ordered Hg0.2Cd0.8Te [R3m]; HSE06+D3; calculated least direct gap 1.13 eV; density 6.38 g/cm³; energy above competing phases 2 meV/atom; vs experimental value: Hg0.2Cd0.8Te (alloy, F-43m): band gap = 1.05 eV (300 K, optical transmission)
CaZn2 [Imma]; revTPSS; magnetic moment 0.0 μB per atom
In4Se [I4/m]; r2SCAN+rVV10, with independent particles; film's extinction coefficient k at 193 nm 1.94; film's refractive index n at 193 nm 0.48; thickness for an optical density of 3 at 193 nm 61 nm
Na2TeO3 [P21/c]; G0W0 with the Bethe-Salpeter equation (from r2SCAN); calculated optical gap by G0W0 and the Bethe-Salpeter equation 4.81 eV; energy of the lowest direct exciton by G0W0 and the Bethe-Salpeter equation 4.87 eV; calculated binding energy of the exciton that the optical gap counts 0.75 eV
In4(P2S6)3 [P21/c], temperature: 900, bands: hse06, doping: 19; Boltzmann transport at a constant relaxation time (r2SCAN's bands fitted to HSE06's, with spin-orbit coupling); Seebeck coefficient with 10¹⁹ holes per cm³ at 900 K from the bands alone 503 μV/K; conductivity mass with 10¹⁹ holes per cm³ at 900 K 2.18 mₑ; complexity factor with 10¹⁹ holes per cm³ at 900 K 0.7; peak power factor with holes at 900 K for 10 fs 15.9 μW/(cm K²); peak power factor with holes at 900 K for 10 fs along the best axis 29.7 μW/(cm K²); ratio of the best axis's peak power factor with holes at 900 K to the worst axis's at that doping 6.8
Gd3CdAlS7 [P63]; r2SCAN; formation energy -1.8 eV per atom
Sm3Ge2Si2 [Immm]; r2SCAN, from the Fermi surface; mean plasma frequency 3.11 eV
BaCuScSe3 [Cmcm]; AMSET (on r2SCAN's bands); mobility of electrons in the photodiode 19.5 cm²/(V s); mobility of holes in the photodiode 26.2 cm²/(V s)
Ba3GeO4 [Pmn21]; Meep, on r2SCAN with the gap of HSE06; efficiency of a flat lens's zone at 633 nm 28.8 %
Na3Sr3GaP4 [P63mc]; r2SCAN+rVV10; formation energy -1.0 eV per atom
Sc11Cu4Al9 [Cmmm]; r2SCAN; shear modulus 52 GPa; Young's modulus 131 GPa
Sc7Ir2S2 [Imm2]; r2SCAN; width of the hyperbolic range of photon energy 0.00 eV; chroma C* 9; lightness L* 70.2; redness a* 4; yellowness b* 8; least plasma energy over polarisations 0.79 eV
SrCaCd2O4 [Cmmm]; an independent-particle absorption spectrum (r2SCAN, shifted to HSE06's gap); calculated height of the onset of absorption above the band gap 0.65 eV; birefringence at 589 nm 0.014; refractive index at 589 nm 2.29
Y3Pd3Ga8 [Immm]; r2SCAN; formation energy -0.8 eV per atom
KSc3Se4 [P63/mmc]; anisotropic Eliashberg theory in r2SCAN; superconducting temperature by anisotropic Eliashberg theory in r2SCAN, with any correction for spin-orbit coupling 3.8 K
ordered FeGa0.25Al0.75 [Pmmm]; r2SCAN; formation energy -0.2 eV per atom